Simulation summary

We ran GGA-PBEsol on a Cr(Ge) center (site 2 of 2) in Ge3N4 in P31c (sublattice concentration 1/12) (remark: doubtful: two programs disagree under PBEsol) and found that its largest on-site spin moment is 1.521 μ_B. When Bi substituting for Mn in K2MnH6 in Fm-3m (1 in 4) is calculated with LAK, the largest on-site spin moment is 3.199 μ_B. We ran HSE on the ZnMoF6(11-20) surface in R-3 (13.0 Å thick film) and found that its largest on-site spin moment is 1.279 μ_B. When LiFePO4 in Cmcm is calculated with r2SCAN+rVV10, the largest on-site spin moment is 3.529 μ_B. In experiments on LiFePO4 (olivine, orthorhombic, Pnma), the ordered moment is 4.09 μB (for Fe, quoted from earlier work). We ran r2SCAN+rVV10 on MnTe2S6 in C2/m and found that its largest on-site spin moment is 3.061 μ_B. When the CrSbSe(001) surface in P2_13 (6.3 Å thick film) is calculated with r²SCAN, the largest on-site spin moment is 3.299 μ_B. When the CrPdAs(001) surface in Pnma (15.1 Å thick film) is calculated with HSE (remark: doubtful: the result may have an error that comes from the set-up or the analysis), the largest on-site spin moment is 3.616 μ_B. When Sr2CuP2O8 in C2/m is calculated with r²SCAN (remark: not the ground state), the largest on-site spin moment is 0.700 μ_B. We ran HSE on the (11-20) surface of BaOsF6 in R-3 (3.7 Å film) and found that its largest on-site spin moment is 1.213 μ_B. When a Ta(Mg) center in MgC2 in P4_2/mnm (sublattice concentration 1/16) is calculated with r²SCAN (remark: doubtful: the result may have an error that comes from the set-up or the analysis), the largest on-site spin moment is 0.392 μ_B. We ran HSE on the (010) surface of NiWO4 in P2/c (11.2 Å film) (remark: not the ground state) and found that its largest on-site spin moment is 1.752 μ_B. When the HfCrRuAl(110) surface in F-43m (6.6 Å thick film) is calculated with HSE, the largest on-site spin moment is 3.669 μ_B. When the CuMoO4-III(001) surface (5.8 Å thick film) is calculated with GGA-PBEsol (remark: not the ground state; doubtful: two programs disagree under PBEsol), the largest on-site spin moment is 0.527 μ_B. We ran HSEsol on the cotunnite-type MnF2(001) surface (10.3 Å thick film) (remark: not the ground state) and found that its largest on-site spin moment is 4.415 μ_B. We ran HSE on the BaV2CoO8(10-10) surface in P-3 (4.5 Å thick film) and found that its largest on-site spin moment is 1.150 μ_B. When the (311) surface of NpO2 in Fm-3m (8.0 Å film) is calculated with r²SCAN (remark: doubtful: the cell isn't fully relaxed), the largest on-site spin moment is 2.681 μ_B.